Simulation summary

crystal; space group; functional; remark; result; measured
SnZrS3; #62; PBE; -; atomic volume 25.5 Å^3/atom; volume 23.63 Å³/atom (295 K, diffraction)
CrGeO4; #31; r²SCAN+U; the magnetic order is undecided; net magnetic moment μ 0.33 Bohr magnetons per atom; -
Ti2AlCsO6; #15; r²SCAN+rVV10; -; "theoretical density 4.23 g/cm3; E_coh 6.34 eV per atom"; -
γ-CuBr; F-43m; HSE06; -; calculated Eg^dir 2.22 eV; band gap 3.07 eV
Tl2Dy3; #127; PBE; -; "theoretical density 10.20 g/cm3; energy above the convex hull of competing phases 53 meV per atom; Fermi-level density of states 1.01 per eV per atom"; -
ZnNa2SiSe4; #82; r²SCAN+rVV10; -; atomic volume 25.0 Å^3/atom; -
NbRe6B3; P63mc; r²SCAN; -; "theoretical density 16.90 g/cm3; energy above the convex hull of competing phases 42 meV per atom; E_coh 7.33 eV per atom; Fermi-level density of states 0.50 per eV per atom"; -
Y4Ge2BrCl3; P3m1; HSEsol; -; "calculated Eg^dir 0.58 eV; energy above the convex hull of competing phases 185 meV per atom"; -
FeBaSiO4; #4; r²SCAN+U; -; formation enthalpy -2.77 eV per atom; -
Ba2CsI5; #14; HSE06; -; calculated band gap 4.63 eV; -
BiLa3O6; #6; r²SCAN; -; net magnetic moment μ 0.00 Bohr magnetons per atom; -
CrNa2F4; #14; r²SCAN+U; -; "theoretical density 3.27 g/cm3; energy above the convex hull of competing phases 68 meV per atom"; -
Ni2LaNaO6; #156; r²SCAN; -; atomic volume 11.6 Å^3/atom; -
rhodochrosite (MnCO3); -; r²SCAN; -; formation enthalpy -1.74 eV per atom; formation enthalpy -889.3 kJ/mol (rhodochrosite, 298 K)
Sr2Sb; P4/nmm; r²SCAN; -; net magnetic moment μ 0.00 Bohr magnetons per atom; -
CsRhPd4As3; Cmcm; r²SCAN; -; "theoretical density 8.48 g/cm3; E_coh 3.90 eV per atom; Fermi-level density of states 0.481 per eV per atom"; -
Li3LuO3; C2/c; HSEsol; -; atomic volume 9.8 Å^3/atom; -
AuAgCs2O2; #44; r²SCAN; -; atomic volume 27.1 Å^3/atom; -
Mn3Sb; #139; PBE; -; formation enthalpy 0.10 eV per atom; -
β-Nb2N; P-31m; r²SCAN; -; formation enthalpy -1.05 eV per atom; formation enthalpy -255.6 kJ/mol (298.15 K, combustion bomb calorimetry)
GaAuTe2; #72; r²SCAN; -; formation enthalpy -0.30 eV per atom; -
Cs3IO(IO3)2; P1; HSE06; -; calculated Eg^dir 3.47 eV; -
SbTe2; C2/m; r²SCAN+rVV10; -; energy of exfoliation 29.6 meV/Å^2; -
KRh2O4; Pm; r²SCAN; -; "theoretical density 5.10 g/cm3; E_coh 4.46 eV per atom; Fermi-level density of states 0.45 per eV per atom"; -